DFT results

Within DFT-r2SCAN, the Ni$_{\mathrm{Pd}}$ defect (site 2 of 3) in Y-Pd compound Y$_{3}$Pd$_{4}$ (space group R-3, #148) (substitution level 1/16) is found to have an a-axis length of 13.20 Å, a c-axis lattice parameter of 5.694 Å, an average distance from the dopant site to its 8 nearest neighbors of 2.880 Å and a per-atom volume change ΔV/V$_{0}$ of -0.562 %.

Within DFT-PBEsol, Ni substituting for Co (site 2 of 3) in CoFe (space group P3m1) (8.33% Ni) is found to have an a-axis length of 2.457 Å, a c-axis lattice parameter of 12.16 Å, an average distance from the dopant site to its 12 nearest neighbors of 2.458 Å and a per-atom volume change ΔV/V$_{0}$ of 0.198 %.

Within DFT-PBE, KTaO3 (space group R3m) is found to have an a-axis length of 5.700 Å, a c-axis lattice parameter of 6.983 Å and a density of 6.796 g/cc. In experiments on KTaO3 (cubic, Pm-3m), the density is 7.015 g/cm³ (single crystal).

Within DFT-PBE, La2NiZnSb4 (space group P-4m2) is found to have an a-axis length of 4.375 Å and a c-axis lattice parameter of 10.56 Å.

Within DFT-PBEsol, Ga3Al9O16N2 (space group P1) (close pair) is found to have an a-axis length of 6.411 Å, a lattice constant b of 7.409 Å, a c-axis lattice parameter of 7.526 Å and a shortest N–N distance of 2.737 Å.

The Pb$_{\mathrm{Al}}$ defect (4-fold site) in calcium indium aluminum arsenide (CaInAl$_{2}$As) (space group P3m1, #156) (substitution level 1/12) was studied in DFT-PBE, where its a-axis length equals 4.435 Å, its c-axis lattice parameter equals 7.400 Å, its average distance from the dopant site to its 4 nearest neighbors equals 2.934 Å and its per-atom volume change ΔV/V$_{0}$ equals 2.587 %.

Within DFT-PBEsol, the Al$_{\mathrm{Fe}}$ defect in iron nickel arsenide (FeNiAs$_{4}$) (space group R-3m, #166) (substitution level 1/4) is found to have an a-axis length of 4.108 Å, a c-axis lattice parameter of 19.95 Å, an average distance from the dopant site to its 8 nearest neighbors of 2.638 Å and a per-atom volume change ΔV/V$_{0}$ of 3.759 %.

Within DFT-PBEsol, Ga$_{3}$PAsSb (space group P3m1, #156) is found to have an a-axis length of 4.057 Å, a c-axis lattice parameter of 9.964 Å, a density of 5.107 g/cc, a ⟨d$_{NN}$⟩ of 2.434 Å and a min. internuclear distance of 2.364 Å.

Within DFT-r2SCAN, the C$_{\mathrm{N}}$ defect (next to 1 Al and 3 In) in indium aluminum nitride (In$_{3}$AlN$_{4}$) (space group Pm, #6) (substitution level 1/16) is found to have an a-axis length of 5.606 Å, a lattice constant b of 3.437 Å, a c-axis lattice parameter of 5.932 Å, an average distance from the dopant site to its 4 nearest neighbors of 2.126 Å and a per-atom volume change ΔV/V$_{0}$ of 0.769 %.

The Sb$_{\mathrm{Te}}$ defect (next to 2 Y) in barium yttrium indium telluride (Ba$_{2}$YInTe$_{5}$) (space group P2$_{1}$, #4) (substitution level 1/20) was studied in DFT-r2SCAN, where its a-axis length equals 4.577 Å, its lattice constant b equals 14.31 Å, its c-axis lattice parameter equals 10.49 Å, its average distance from the dopant site to its 2 nearest neighbors equals 3.091 Å and its per-atom volume change ΔV/V$_{0}$ equals 0.077 %.

The Ti$_{\mathrm{Zr}}$ defect in Zr-V compound ZrV$_{2}$ (space group I4$_{1}$/amd, #141) (doped at 1 in 8, biaxially strained by -1.2% in the (001) plane) was studied in DFT-PBEsol, where its a-axis length equals 5.068 Å, its c-axis lattice parameter equals 7.335 Å, its average distance from the dopant site to its 16 nearest neighbors equals 2.982 Å and its per-atom volume change ΔV/V$_{0}$ equals -0.998 %.

cesium hexafluoroniobate (CsNbF$_{6}$) (space group R-3, #148) was studied in DFT-PBEsol, where its a-axis length equals 7.974 Å, its c-axis lattice parameter equals 8.137 Å, its density equals 3.777 g/cc, its ⟨d$_{NN}$⟩ equals 2.056 Å and its min. internuclear distance equals 1.905 Å. In experiments on it, a = 7.866, c = 8.162 Å (diffraction structure determination).

Within DFT-PBE, strontium manganese oxide (SrMn$_{2}$O$_{4}$) (space group C2/c, #15) is found to have an a-axis length of 8.497 Å, a lattice constant b of 9.845 Å and a c-axis lattice parameter of 6.010 Å.

Within DFT-PBE, TiGeSi (space group C2/c, #15) is found to have an a-axis length of 4.936 Å, a lattice constant b of 8.469 Å, a c-axis lattice parameter of 4.998 Å, a density of 5.424 g/cc, a ⟨d$_{NN}$⟩ of 2.590 Å and a cell angle beta (conventional cell) of 119.4 degrees.

B1 barium telluride was studied in DFT-PBEsol, where its a-axis length equals 6.949 Å, its density equals 5.243 g/cc, its ⟨d$_{NN}$⟩ equals 3.475 Å and its average distance d$_{avg}$ from Ba to the 6 nearest atoms equals 3.475 Å. As measured, it has a = 6.99 Å (powder, X-ray diffraction) and a density of 5.13 g/cm³ (298 K).

Within DFT-PBEsol, the Zn$_{\mathrm{In}}$ defect in indium arsenide (InAs) (space group Pa-3, #205) (substitution level 1/16) is found to have an a-axis length of 7.377 Å, an average distance from the dopant site to its 4 nearest neighbors of 2.486 Å and a per-atom volume change ΔV/V$_{0}$ of -1.871 %.

Within DFT-PBEsol, In3PAsSb (space group C2) is found to have an a-axis length of 6.162 Å, a lattice constant b of 18.50 Å, a c-axis lattice parameter of 4.357 Å, a density of 5.409 g/cc, a ⟨d$_{NN}$⟩ of 2.640 Å and an average distance d$_{avg}$ from Sb to the 4 nearest atoms of 2.777 Å.

Within DFT-PBEsol, the F$_{\mathrm{O}}$ defect (site 2 of 4) in lead calcium titanium oxide (PbCaTi$_{2}$O$_{6}$) (space group Pmm2, #25) (with 16.7% fluorine) is found to have an a-axis length of 3.991 Å, a lattice constant b of 7.864 Å, a c-axis lattice parameter of 3.904 Å and an average distance from the dopant site to its 2 nearest neighbors of 1.997 Å.

WTiSiGe (space group Pmm2, #25) was studied in DFT-r2SCAN, where its a-axis length equals 3.098 Å, its lattice constant b equals 8.062 Å and its c-axis lattice parameter equals 4.839 Å.

Within DFT (LDA), molybdenum indium selenide (Mo$_{3}$InSe$_{3}$) (space group P6$_{3}$/m, #176) is found to have an a-axis length of 8.602 Å and a c-axis lattice parameter of 4.451 Å. Experiment gives it a = 8.88, c = 4.49 Å.

Within DFT-PBEsol, the Sb$_{\mathrm{Ge}}$ defect in PbGeCSi (space group P3m1, #156) (with 11.1% antimony) is found to have an a-axis length of 3.818 Å, a c-axis lattice parameter of 6.343 Å, an average distance from the dopant site to its 3 nearest neighbors of 2.542 Å and a per-atom volume change ΔV/V$_{0}$ of 1.775 %.

gallium nitride (GaN) was studied in DFT-PBEsol, where its a-axis length equals 3.182 Å and its c-axis lattice parameter equals 5.183 Å. Measurements on it find a = 3.18, c = 5.166 Å (hexagonal).

molybdenum diarsenide (MoAs$_{2}$) (space group I4/mmm, #139) was studied in PBE+D3(BJ), where its a-axis length equals 3.350 Å and its c-axis lattice parameter equals 8.396 Å.

SnGeSi$_{4}$N$_{8}$ (space group Pm, #6) was studied in DFT-PBE, where its a-axis length equals 7.885 Å, its lattice constant b equals 3.037 Å and its c-axis lattice parameter equals 7.964 Å.